Simulation summary

formula & space group & method & result & measured \\
\hline
CeS2 & Fm-3m & r²SCAN, at 300 K with vibrations & r2SCAN volume at 300 K including vibrational effects 23.79 Å³ per atom & CeS2 (Pnma): volume 22.42 Å³/atom (diffraction) \\
Li$_3$La & Cmcm, orthorhombic & r2SCAN meta-GGA & cell volume per atom 26 Å³ per atom & - \\